Calculated properties

When tin selenide (P63/mmc) is calculated with r2SCAN meta-GGA, the density is 5.928 g/cm³, the mean distance to the nearest neighbour is 3.033 Å, the lattice constant a is 4.128 Å, the lattice constant c is 7.504 Å and the mean distance from the Se site to its 6 nearest neighbours is 3.033 Å. When SnSe (orthorhombic distorted rock salt, Pnma) is measured, the density is 6.18 g/cm³ (300 K).
When Co5Ca (P6/mmm) is calculated with SevenNet-l3i5 (machine-learned potential), the bulk modulus is 120 GPa.
When Mg4SSeTe2 (C2/m) is calculated with r2SCAN meta-GGA (remark: doubtful), the mean electron mass is 0.27 electron masses.
We ran PBEsol+SOC on PtPdFe2Te8 (C2/m) ((001) plane strained biaxially by +2%) and found that its density of states within about 0.4 eV of the Fermi level is 0.721 states/eV per atom, its largest spin moment on one atom is 0.891 μB and its largest orbital moment on one atom, in size is 0.090 μB.
When Ni4PdMnFe2 (P4/mmm) is calculated with SevenNet-0 (machine-learned potential), the shear modulus (Hill average) is 45.18 GPa, the Young's modulus (Hill average) is 122.6 GPa, the elastic constant C11 is 167.9 GPa, the elastic constant C12 is 120.5 GPa, the elastic constant C13 is 125.2 GPa and the elastic constant C33 is 213.1 GPa.
We ran r²SCAN+D3(BJ) on VPt2Se3Te3 (P3m1) and found that its volume is 22.9 Å³ per atom.
We ran PBEsol+D3(BJ) on Lu2CCl2 (R-3m) (at 3 GPa) and found that its hole mass (harmonic mean over directions) is 0.822 m_e.
When Ag2Cu3Ru4 (Imm2) is calculated with TASK, the density of states within about 0.2 eV of the Fermi level is 0.870 states/eV per atom.
When Co2CuAl (P4/mmm) (on the lattice of Ru2CuAl) is calculated with DFT (PBEsol), the density of states within about 0.2 eV of the Fermi level is 1.034 states/eV per atom, the mean Fermi velocity is 2.039 10⁵ m/s, the spin polarisation near the Fermi level is -50.87 %, the shear modulus (Hill average) is 41.72 GPa, the Young's modulus (Hill average) is 107.4 GPa and the elastic constant C11 is 194.8 GPa.
When SrHOF (P63mc) (shear strain of +3% between the [1-100] and [11-20] directions) is calculated with HSE06 hybrid DFT, the mean electron mass is 0.50 electron masses.
When InPS2Se2 (P1) is calculated with r2SCAN meta-GGA, the elastic Debye temperature is 198.3 K.
We ran DFT (PBEsol) on HgSiSe (P21/m) and found that its energy of formation is -0.01 eV per atom.
When ReFe4Co4Ni (P4mm) is calculated with r2SCAN meta-GGA, the net moment is 1.94 μB per atom.
When ReSTe (P63mc) is calculated with rev-vdW-DF2, the bulk modulus is 50 GPa.
When VZr2HfN4 (Cm) (-0.75% [100] uniaxial strain) is calculated with PBEsol+DMFT, the largest lasting moment of a d shell in the paramagnet is 1.953 μB and the largest instantaneous moment of a d shell is 2.434 μB.
We ran mTASK on GaB4As3PSb (P1) and found that its hole mass (harmonic mean over directions) is 0.197 m_e.
We ran WC on Ga2SeTe2 (Imm2) (+2.25% [100] uniaxial strain) and found that its theoretical band gap is 0.93 eV. Measurements on unstrained Ga2SeTe2 (defect zincblende with ordered vacancy planes, F-43m) find a band gap of 1.22 eV (optical transmission and reflectance).
When VMo2HfN4 (Cm) is calculated with DFT (PBEsol), the theoretical band gap is 0.00 eV.
When Zn2Cd2SSe3 (R3m) is calculated with MS2 (remark: doubtful: it includes the strain energy of another functional's geometry), the energy of formation is -0.59 eV per atom.
When Cu2Ni9Fe (P4/mmm) is calculated with DFT-LDA, the density of states within about 0.4 eV of the Fermi level is 1.226 states/eV per atom, the spin polarisation near the Fermi level is -50.69 % and the largest spin moment on one atom is 2.710 μB.
When Cu3Ti (Pmmn) is calculated with MACE-MPA-0 (machine-learned potential), the energy of formation is -0.10 eV per atom.
We ran HSE06+D3(BJ) on Se2F (C2/m) and found that its theoretical smallest direct gap is 1.181 eV.
When TaTiRuO6 (P42nm) is calculated with PET-OMat-S (machine-learned potential), the bulk modulus is 210 GPa.
We ran r²SCAN+SOC on Rh8HfZn3 (P3m1) and found that its theoretical band gap is 0.00 eV.
When C5H8Cl8Ta2O5 (P21/c) is calculated with rVV10, the bulk modulus is 13 GPa.
We ran r2SCAN meta-GGA on β1-AlCu3 (+1% [111] uniaxial strain) and found that its lattice constant a is 5.796 Å, its density is 7.423 g/cm³, its mean distance to the nearest neighbour is 2.503 Å, its shortest distance from Cu to its first shell of neighbours is 2.503 Å, its longest distance from Cu to its first shell of neighbours is 2.530 Å and its mean transverse strain is -0.197 %. Experiment gives unstrained AlCu3 (Fe3Al type (D0_3), Fm-3m) a = 5.832 Å.
When SnU (Pm-3m) is calculated with WC, the density of states within about 0.2 eV of the Fermi level is 2.554 states/eV per atom, the mean Fermi velocity is 1.515 10⁵ m/s, the spin polarisation near the Fermi level is 67.56 % and the largest spin moment on one atom is 2.426 μB.
When PbTi2GeO6 (Fm-3m) (at 8 GPa) is calculated with r2SCAN meta-GGA, the volume is 11.4 Å³ per atom.
We ran r2SCAN meta-GGA on NiHf3O (Cmcm) and found that its volume is 15.4 Å³ per atom.
We ran r2SCAN meta-GGA on Cd2FeHgTe4 (Pmm2) (+2.25% uniaxial strain along [010]) and found that its volume is 33.6 Å³ per atom.
When Pt7Zr (Fm-3m) (+1.5% [111] uniaxial strain) is calculated with MACE-MPA-0 (machine-learned potential), the volume is 16.4 Å³ per atom.
We ran HSE06 hybrid DFT on Rh4TiHf3Si4 (Pm) and found that its energy of formation is -1.21 eV per atom.